Cu3AsS4 [Pmn21], (001) biaxial strain, ε = +0.8% | PBEsol+D3(BJ) | volume per atom 17.6 Å³/atom; vs experiment: unstrained Cu3AsS4 (Pmn21): volume 18.27 Å³/atom (diffraction)
anti-Ruddlesden-Popper Sr4Sb2O [I4/mmm] | RPBE | CBM effective mass 0.23 mₑ
Ga7P4As3 [R3] | revPBE (remark: doubtful: it includes the strain energy of another functional's geometry) | formation energy -0.37 eV per atom
double perovskite Sr2MgWO6 [I4/m] | DFT (PBE) | a 5.627 angstrom | lattice parameter c 8.052 angstrom | density 6.245 g/cm³ | ⟨dNN⟩ 2.092 angstrom; vs experiment: a = 5.588 Å (tetragonal perovskite, 298 K)
Na3BiFe2O6 [C2/m] | PBE+U | magnetization M 0.00 μB/atom
Cd4NiO5 [R-3m] | r2SCAN meta-GGA | maximum site-projected spin moment 1.650 Bohr magnetons
NaAs [P212121], at 3 GPa | DFT (PBEsol) | a 5.751 angstrom | density 3.746 g/cm³ | ⟨dNN⟩ 2.634 angstrom | shortest Na nearest-neighbour distance 2.828 angstrom | maximum first-shell Na–neighbour separation r_max 3.145 angstrom | volumetric strain -9.088 %
Ca2OsGaO6 [Fm-3m] | r2SCAN meta-GGA (remark: not the ground state) | maximum site-projected spin moment 1.343 Bohr magnetons